DFT results

HISS predicts that Fe3CoPdMn [P3m1] has a calculated energy band gap of 0.00 eV.
SCAN+rVV10 predicts that Nb2V2B3 [C2/m] (in the Nb2V2C3 lattice) has a calculated energy band gap of 0.00 eV.
HSEsol+SOC gives C4H10NO5Re [Pca21] (at 2 GPa) a calculated energy band gap of 5.16 eV.
DFT (r2SCAN) predicts that BaRuN3 [Pmc2_1] has a calculated energy band gap of 0.00 eV.
DFT (LDA) gives MnP-type ZrTe [Pnma] a calculated energy band gap of 0.00 eV.
HSE06@PBE predicts that K2MgC2O6 [R-3m] has a calculated energy band gap of 6.24 eV.
hybrid DFT (HSE06) predicts that Fr4K2ICl5 [P-3m1] (external pressure of 6 GPa) has a calculated energy band gap of 4.28 eV.
rev-vdW-DF2 gives Hf8Ni4As3P [Cm] (+1.5% biaxial strain in the (001) plane) a calculated energy band gap of 0.00 eV.
M06 predicts that LiLa2RuO6 [C2/m] has a calculated energy band gap of 3.03 eV.
vdW-DF-C09 predicts that Rb2SeI6 [Fm-3m] (remark: doubtful: the gap is so narrow that the bands may be crossed or inverted) has a calculated energy band gap of 0.12 eV.
hybrid DFT (HSE06) gives SrCaAg2AsP [P-3m1] (biaxially strained by +3% in the (0001) plane, cell otherwise fixed) a calculated energy band gap of 0.36 eV.
hybrid DFT (HSE06) predicts that Cs2MoBr5I [I4mm] has a calculated energy band gap of 1.13 eV.
hybrid DFT (HSE06) predicts that Sc5HfLi4 [P4/mmm] (in the Sc5HfCu4 lattice) has a calculated energy band gap of 0.00 eV.
hybrid DFT (HSE06) gives PbHgS2 [P3m1] a calculated energy band gap of 1.38 eV.
hybrid DFT (HSE06) predicts that BaCaSr2Zn2Bi4 [Cm] (biaxial ε∥ = +3%, (001) plane) has a calculated energy band gap of 0.25 eV.
DFT (r2SCAN) gives ZrTi3Ge2 [Fmm2] (+0.8% uniaxial strain along [100]) a calculated energy band gap of 0.00 eV.
hybrid DFT (HSE06) predicts that Cr2TiW2N5 [P3m1] (+2% biaxial strain in the (0001) plane) (remark: doubtful) has a calculated energy band gap of 0.00 eV.
hybrid DFT (HSE06) gives Nb2NiBi [P2_1/m] (biaxial ε∥ = +1%, (010) plane) a calculated energy band gap of 0.00 eV.
GFN1-xTB (tight binding) gives ordered Ge0.5Si2.5N4 [F-43m] a calculated energy band gap of 3.73 eV.
HSE06+D3 predicts that In4Ga2Se5S [P3m1] has a calculated energy band gap of 1.35 eV.
DFT-PBEsol gives In2O3 [C2/m] (biaxial ε∥ = +3%, (001) plane) a calculated energy band gap of 0.51 eV. Measurements on unstrained In2O3 (cubic, Ia-3) find a band gap of 2.8 eV (direct).
HSEsol gives CdZn7S6Se2 [P3m1] a calculated energy band gap of 2.36 eV.
MGGAC gives Zr2Ta5 [I4/mmm] a calculated energy band gap of 0.00 eV.
DFT-PBEsol gives Ba2PdGa3 [Fmmm] a calculated energy band gap of 0.00 eV.
DFT (r2SCAN) gives LuAu2 [P6/mmm] (uniaxial [0001] strain of +3.6%, laterally clamped) a calculated energy band gap of 0.00 eV.
hybrid DFT (HSE06) gives Hf2TiO [Cc] a calculated energy band gap of 0.00 eV.
AM05 gives Y2Cr2B3 [C2/m] (in the Y2Cr2C3 lattice) a calculated energy band gap of 0.00 eV.
BLYP gives Ba2ScN4 [I4/mmm] a calculated energy band gap of 0.00 eV.
hybrid DFT (HSE06) predicts that MnS [P4_2/mnm] (remark: not the ground state; doubtful) has a calculated energy band gap of 1.76 eV.
HSEsol gives YScAl4N6 [Pm] (uniaxial [001] strain of +1.2%) a calculated energy band gap of 2.40 eV.
TASK predicts that trigonal Se [P3121] (+2.25% shear strain between [0001] and [1-100]) has a calculated energy band gap of 1.85 eV. Experiment gives unstrained Se (hexagonal selenium, P3121) a band gap of 1.8 eV (quoted experimental value).
HSE06+D3 gives C7H8O2Te [P-1] a calculated energy band gap of 2.99 eV.